Calculated properties

Measurements on bulk Bi2Te2S (R-3m) find a band gap of 0.22 eV (polycrystal, from the Seebeck coefficient against temperature). Within r2SCAN+rVV10, a 2D slab of Bi2Te2S (R-3m) (1-layer) is found to have a computed min. direct gap of 1.569 eV.